Formula  Space group  Case  Theory  Mean atomic volume [Å³ per atom]  observed
wurtzite InN  P63mc  -  SevenNet-0+D3(BJ) (machine-learned potential)  15.7  volume 15.39 Å³/atom (diffraction)
SrBa₂F₆  P3̄m1  -  MACE-MPA-0 (machine-learned potential)  19.6  -
EuZnSe2  Pnma  -  PBE+U  26.3  -
Al4As3Sb  R3m  -1% biaxial strain in the (0001) plane  PBE  24.8  -
tetragonal BaTiO₃  P4mm  -1% uniaxial deformation along [100]  PBE  13.4  unstrained BaTiO3 (P4mm): volume 12.85 Å³/atom (diffraction)
O1-NiO2  P-3m1  -  LDA  9.1  -
InBNSb  R3m  -  SCAN  17.3  -
HgCd₃S₄  Cm  -  PBE  26.3  -
L12 PtNi3  Pm-3m  -  PBEsol  11.7  -
2H-WTe₂  P6₃/mmc  -  r²SCAN+rVV10  25.7  -
ZrGe₂  Cmcm  -  PBEsol  17.7  volume 17.78 Å³/atom (diffraction)
GeSnO2  P4mm  at 2 GPa  PBE+D3(BJ)  15.0  -
SnSiC₂  P6₃mc  -  PBE+D3(BJ)  13.3  -
Sc₂O₃  C2/m  -  MACE-MPA-0 (machine-learned potential)  12.4  Sc2O3 (Ia-3): volume 11.92 Å³/atom (diffraction)
Fe₂PtNi  Pmmm  -  EAM (force field)  11.8  -
HgMgS2  P63mc  -  WC  24.1  -
Sn5Ge3  Cm  +3% uniaxial strain along [010]  r²SCAN  30.9  -
Ni₃AuIn₂  I4mm  -  PBE  16.5  -
Sr₂VTaO₆  P4/mmm  -  PBE  12.8  -
PbSiGe₂  Ima2  C2 atomic arrangement  PET-OMAD-S (machine-learned potential)  26.0  -
PtSi  P4/nmm  -  PET-OMat-S (machine-learned potential)  14.9  PtSi (Pnma): volume 14.79 Å³/atom (diffraction)
In₂SeS  Pmn2₁  under 2 GPa  PET-OMat-S (machine-learned potential)  24.7  -
BaPbZr₂O₆  Amm2  under 12 GPa  PBEsol  13.6  -
SiC  P6₃/mmc  -  AM05  8.3  SiC (R3m): volume 10.36 Å³/atom (diffraction)
Cd3ZnS4  Cmmm  -  PET-MAD-S 1.6 (machine-learned potential)  19.5  -
rock-salt MgSe  Fm-3m  -  SCAN  20.3  -
TaNb  Cmmm  -  PET-OMat-S (machine-learned potential)  18.3  -
KNaO₈I₂  R3̄m  -  PBEsol  17.0  -
La₂LuAl₃O₉  Cmmm  -  PET-MAD-S 1.6 (machine-learned potential)  10.5  -
rock-salt AgCl  Fm3̄m  -  GFN1-xTB (tight binding)  21.7  volume 21.33 Å³/atom (diffraction)
TiTaGeSi₃  C222  -  PBEsol  14.4  -
CuH  P63mc  -2% biaxial strain in the (10-10) plane  CHGNet 0.3.0 (machine-learned potential)  8.0  unstrained CuH (P63mc): volume 8.36 Å³/atom (diffraction)